DFT (PBEsol) gives LaMn₂Si₂ [I4/mmm, #139] a net magnetization of 0.7 μB per atom. Experiment gives it a net moment of 0.688 μB/atom (give or take 0.08, the ferromagnetic component of a canted order, at 3 K, by neutron diffraction, on a powder).
DFT (PBE) gives Sb2TiAlO6 [Pmm2] a net magnetization of 0.1 μB per atom.
PBE+U predicts that LiFeTiO₄ [C2, #5] has a net magnetization of 0.0 μB per atom. In the lab, LiFeTiO4 (spinel, Fd-3m) shows a saturation moment per atom of 0.02 μB (quenched from 1000 °C).
BLYP predicts that Zr2VRu3Si3 [Amm2] (-1% biaxial strain in the (001) plane) has a net magnetization of 0.1 μB per atom.